Computed values

| Compound | Symmetry | Case | measured | Theory | Remark | E<sub>form</sub> [eV per atom] |
|---|---|---|---|---|---|---|
| orthorhombic AlY<sub>2</sub>LaO<sub>6</sub> | Cmc2<sub>1</sub> | - | - | DFT (PBE) | doubtful: it includes the strain energy of another functional's geometry | -3.4 |
| orthorhombic TlRbTe | Pnma | - | - | BLYP+D3(BJ) | doubtful: it includes the strain energy of another functional's geometry | -0.8 |
| rhombohedral ordered Ga<sub>0.6</sub>Al<sub>0.4</sub>As | R3m | - | - | DFT (PBEsol) | - | -0.4 |
| cubic Ru<sub>3</sub>Cu | Pm-3m | - | - | DFT (PBEsol) | - | 0.4 |
| MnP-type WP | - | - | - | DFT (PBEsol) | - | -0.5 |
| rhombohedral GeBi<sub>2</sub>SeTe<sub>3</sub> | R3m | - | - | DFT (PBE) | doubtful: it includes the strain energy of another functional's geometry | -0.2 |
| monoclinic ordered GaAlSe<sub>1.5</sub>S<sub>1.5</sub> | Cm | - | - | DFT (PBE) | doubtful: it includes the strain energy of another functional's geometry | -0.7 |
| Pd5PtGe3 | Amm2 | - | - | DFT (PBEsol) | - | -0.6 |
| monoclinic ordered Al<sub>1.5</sub>Ga<sub>0.5</sub>P<sub>0.5</sub>Sb<sub>0.5</sub>Bi | Cm | - | - | LAK | doubtful: it includes the strain energy of another functional's geometry | -0.1 |
| trigonal VS<sub>2</sub> | P-3m1 | - | - | DFT (r2SCAN) | doubtful: it includes the strain energy of another functional's geometry | -1.0 |
| rhombohedral AlInS<sub>3</sub> | R32 | - | - | r2SCAN+D3(BJ) | - | -1.0 |
| monoclinic MoW<sub>2</sub>S<sub>3</sub>Se<sub>3</sub> | Cm | free-standing 2D crystal, 1-layer | - | PBE+D3(BJ) | - | -0.7 |
| α-Al<sub>2</sub>O<sub>3</sub> | - | - | formation enthalpy = -1675.7 kJ/mol (α) | MACE-MPA-0+D3(BJ) (machine-learned potential) | - | -3.3 |
| monoclinic ordered In<sub>0.4</sub>Ga<sub>0.4</sub>Al<sub>0.2</sub>P<sub>0.8</sub>As<sub>0.2</sub> | Cm | - | - | DFT (PBEsol) | - | -0.3 |
| hexagonal MoSeTe | P-6m2 | - | - | DFT (PBE) | doubtful: it includes the strain energy of another functional's geometry | -0.4 |
| Si2GeSn | Cm | - | - | SevenNet-0 (machine-learned potential) | - | 0.1 |
| FeB-type TiSi | Pnma | - | formation enthalpy = -0.85 eV/atom (orthorhombic) | DFT (r2SCAN) | - | -0.8 |
| ε-Ti<sub>2</sub>N | - | - | formation enthalpy = -397.4 kJ/mol (handbook value quoted as experimental) | WC | doubtful: it includes the strain energy of another functional's geometry | -1.5 |
| tetragonal PbAl<sub>2</sub>Mn<sub>2</sub>Ge | P4mm | - | - | DFT-LDA | - | 0.0 |
| orthorhombic CoSBr | Pmmn | - | - | DFT (r2SCAN) | doubtful: it includes the strain energy of another functional's geometry | -0.6 |
| 2H-CoAgO<sub>2</sub> | - | - | - | DFT (r2SCAN) | doubtful: it includes the strain energy of another functional's geometry | -1.0 |
| K2AgAs | Cmcm | - | - | DFT (PBE) | - | -0.4 |
| Pd4GeSi3 | Pm | - | - | DFT (r2SCAN) | doubtful: it includes the strain energy of another functional's geometry | -0.5 |
| HfTiN2Br2 | P21/m | - | - | SevenNet-0+D3(BJ) (machine-learned potential) | - | -1.7 |